* CaZnP in C2/m, ε_[010] = +3%, uniaxial: GGA-PBEsol (remark: without LO-TO splitting) highest optical phonon frequency at Γ 285 1/cm
* MgNbGa2 in P4/mmm, on the lattice of MgZrGa2: DFT-LDA (remark: without LO-TO splitting) highest optical phonon frequency at Γ 286 1/cm
* defect chalcopyrite CdIn2Te4 in I-4, at 4 GPa: r²SCAN (remark: without LO-TO splitting) highest optical phonon frequency at Γ 195 1/cm; vs experiment: CdIn2Te4 (I-42m) at ambient pressure: highest zone-centre phonon 169 cm⁻¹ (infrared reflectivity)
* FeCu2Ga4 in I4/mmm, on the lattice of FeCu2Al4: r²SCAN (remark: without LO-TO splitting) highest optical phonon frequency at Γ 294 1/cm